Calculated properties

compound	space group	case	lab value	functional	remark	result
C6Br2N4S2	P2_1/c	at 6 GPa	-	revM06	-	calculated smallest direct gap 3.134 eV
Heusler FeCo2Ga	-	at 6 GPa	FeCo2Ga (Fm-3m) at ambient pressure: saturation moment per atom 1.26 μB	v2-sregTM	-	net magnetic moment 1.25 μB per atom
La4In5Te13	Pbam	-	-	DFT-PBEsol	-	density of states within about 0.4 eV of the Fermi level 0.217 states/eV per atom; shear modulus (Hill average) 18.61 GPa; Young's modulus (Hill average) 49.42 GPa; Poisson's ratio (Hill average) 0.328; longitudinal speed of sound in a polycrystal 3.345 km/s; transverse speed of sound in a polycrystal 1.692 km/s
Sr2HfBiO6	P-1	-	-	optPBE-vdW	-	density of states within about 0.2 eV of the Fermi level 0.277 states/eV per atom
Ti3Pb	Cmcm	-	-	WC	-	density of states within about 0.2 eV of the Fermi level 1.067 states/eV per atom
C29H23OP	Cc	at 2 GPa	-	HSE06+D3(BJ)	doubtful: the cell isn't fully relaxed	lowest optical phonon at the zone centre (negative if imaginary) 38.57 cm⁻¹
Zn4HfGeO8	C2/m	-	-	DFT-HSE06	doubtful: two programs disagree under PBEsol	mean distance from the Hf site to its 6 nearest neighbours 2.070 Å
Cd2SnGeP4	Ama2	-	-	MACE-MPA-0 (machine-learned potential)	-	bulk modulus 56 GPa
CsCrTeO6	P312	at 5 GPa	-	DFT-r2SCAN	-	net magnetic moment 0.11 μB per atom
CsLaSi2O6	P4/mmm	-	-	SevenNet-0 (machine-learned potential)	without LO-TO splitting	highest zone-center phonon frequency 636 cm⁻¹
C21H12OSe2	P2/c	-	-	DSH	doubtful: the cells may differ in a second way, such as a distortion that only some of them made, so their differences needn't come from the stated change	calculated smallest direct gap 2.378 eV
Zr2AlO	P6_3/mmc	on the lattice of Ti2AlO	-	DFT-PBEsol	-	elastic constant C33 485.5 GPa; elastic constant C44 207.8 GPa; Poisson's ratio (Hill average) 0.339; longitudinal speed of sound in a polycrystal 8.154 km/s; transverse speed of sound in a polycrystal 4.025 km/s; elastic Debye temperature 577.5 K